DFT results

BLYP run on RhAuIn4 (space group P4/mmm), (101) surface plane, 3.7 Å slab finished: work function = 3.40 eV
HSE12s run on MgAg2SnTe3Se (space group Cm) (remark: doubtful: it includes the strain energy of another functional's geometry) finished: formation energy referenced to the I-42m phases of MgAg2SnTe4 and MgAg2SnSe4 = 6.733 meV atom⁻¹
HSE06 run on rutile VO2 (space group P42/mnm), Se substituting for O, 12.5% Se finished: DOS within ~0.4 eV of EF = 0.010 states/eV per atom, net magnetic moment of the simulation cell (spin only) = 4 Bohr magnetons, largest atomic spin magnetic moment = 1.129 Bohr magnetons
PBEsol run on Cu2HgSnS4 (space group I-42m), V substituting for Sn, 1 in 4 finished: substitution energy = -0.76 eV
PBEsol run on Y2IrRh3Ge4 (space group C222), Si substituting for Ge (Si_{Ge}) (next to 1 Ge and 4 Rh), sublattice concentration 1/12 finished: substitution energy = -0.63 eV
LDA run on YTiNbIr2 (space group I-4m2), (100) surface plane, 8.6 Å slab (remark: doubtful: it includes the strain energy of another functional's geometry) finished: surface energy = 2.15 J/m²
SevenNet-0 (machine-learned potential) run on CsRu2AsP (space group Cmcm) finished: bulk elastic modulus = 44 GPa
r2SCAN run on L21 FeCo2Ge, Pb substituting for Fe (Pb_{Fe}), sublattice concentration 1/8 finished: DOS within ~0.4 eV of EF = 0.223 states/eV per atom, degree of spin polarisation around EF = 45.17 %, net magnetic moment of the simulation cell (spin only) = 44 Bohr magnetons, largest atomic spin magnetic moment = 3.145 Bohr magnetons
PBEsol run on Sc2C (space group P-3m1), (10-10) surface, 5.7 Å film (remark: doubtful: the cells may differ in a second way, such as a distortion that only some of them made, so their differences needn't come from the stated change) finished: surface energy = 1.65 J/m²
AK13 run on Mg3BN3 (space group P63/mmc), Lu substituting for Mg (4-fold site), 1 in 24 (remark: doubtful) finished: net magnetic moment of the simulation cell (spin only) = 0.779 Bohr magnetons, largest atomic spin magnetic moment = 0.094 Bohr magnetons
HSEsol run on Ta8Rh (space group I4/mmm), (110) surface plane, 13.6 Å slab (remark: doubtful: it includes the strain energy of another functional's geometry) finished: surface energy = 3.08 J/m²
HSE06 run on RbRuCl6 (space group R-3m), Br substituting for Cl, 1 in 24 finished: a = 10.06 Å, unit-cell edge length c = 8.509 Å, average distance from the dopant site to its nearest neighbor = 2.425 Å, volume change per atom = 1.062 %
optB88-vdW run on Ca2HfZrSb4 (space group P2/m), Bi substituting for Sb (Bi_{Sb}) (next to 3 Ca, 1 Hf and 2 Zr), sublattice concentration 1/16 (remark: doubtful: it includes the strain energy of another functional's geometry) finished: substitution energy = 0.61 eV
PBEsol run on germanium disulfide (GeS2) (space group Fdd2), (010) surface plane, 15.0 Å slab finished: calculated min. direct gap = 1.653 eV
r2SCAN+SOC run on IrIn3 (space group Pnma), (110) surface plane, 5.5 Å slab finished: calculated bandgap = 0.00 eV [lab value: bulk IrIn3 (P42/mnm): band gap = 0 eV (metallic, no gap)]
TASK run on SrPdSb (space group P-6m2), (11-20) surface plane, 11.3 Å slab finished: work function = 3.50 eV
BEEF-vdW run on Cd3Zn3S2Se4 (space group Cm), Al substituting for Zn (Al_{Zn}) (site 2 of 3), sublattice concentration 1/9 (remark: doubtful: it includes the strain energy of another functional's geometry) finished: substitution energy = 0.46 eV
PBEsol run on Rh3Ni2CuAl6 (space group C2/m) (remark: without LO-TO splitting) finished: highest Γ-point phonon frequency = 370 cm^-1
MACE-MPA-0 (machine-learned potential) run on zinc metavanadate (ZnV2O6) (space group Amm2), (110) surface plane, 3.7 Å slab finished: surface energy = 0.30 J/m²
SevenNet-l3i5 (machine-learned potential) run on Sc2ZrZn (space group P4/mmm), (110) surface plane, 9.0 Å slab finished: surface energy = 0.84 J/m²
PBEsol run on Sc2TiZnN (space group P4/mmm), neutral Ti-on-Zn antisite (Ti_{Zn}), pure-element reservoirs, 30-atom supercell finished: formation enthalpy = 2.03 eV
HSE06 run on Rb2PdO2 (space group Cmc21), Ba substituting for Rb (4-fold site), 1 in 12 finished: a = 3.249 Å, b-axis lattice constant = 11.11 Å, unit-cell edge length c = 10.22 Å, average nearest-neighbor distance at the 4-coordinate dopant site = 2.603 Å, volume change per atom = 0.003 %
MS0 run on Pd4NiAlP (space group P4/mmm), neutral native Ni interstitial (Ni_{i}), pure-element reservoirs, 28-atom supercell (remark: doubtful: it includes the strain energy of another functional's geometry) finished: formation enthalpy = 1.85 eV
mBEEF run on MnAlTe4 (space group P2/m), nanosheet, layer number N = 1 (remark: doubtful) finished: DOS within ~0.2 eV of EF = 0.356 states/eV per atom
HSE06 run on blue gold (AuIn2), Mo substituting for Au (Mo_{Au}), sublattice concentration 1/8 (remark: doubtful) finished: substitution energy = 2.73 eV
r2SCAN+rVV10 run on Ba2Pd6AlB (space group C2/m), neutral H interstitial, 30-atom cell, from the pure elements (remark: doubtful: it includes the strain energy of another functional's geometry) finished: formation enthalpy = 0.06 eV
PBEsol run on Mg2Pt6B (space group Fm-3m) finished: volume = 14.4 A^3/atom
r2SCAN run on Sc5In2AlN8 (space group C222), neutral Sc vacancy (site 4 of 4), 48-atom cell, from the pure elements finished: formation enthalpy = 9.66 eV
HISS run on WCrB (space group Immm), (100) surface, 6.1 Å film finished: work function = 4.16 eV
r2SCAN run on In3Ga3Al2Sb8 (space group Cm) finished: a = 7.713 Å, b-axis lattice constant = 4.454 Å, unit-cell edge length c = 29.28 Å
r2SCAN+rVV10 run on lithium cuprate (Li2CuO2) (space group C2/m), Cd substituting for Li (Cd_{Li}), sublattice concentration 1/12 finished: net magnetic moment of the simulation cell (spin only) = 5 Bohr magnetons, largest atomic spin magnetic moment = 0.594 Bohr magnetons
r2SCAN run on Au5Ag4 (space group I4/mmm), neutral vacant Ag site (Va_{Ag}), cell size N_atoms = 27 finished: DOS within ~0.4 eV of EF = 0.251 states/eV per atom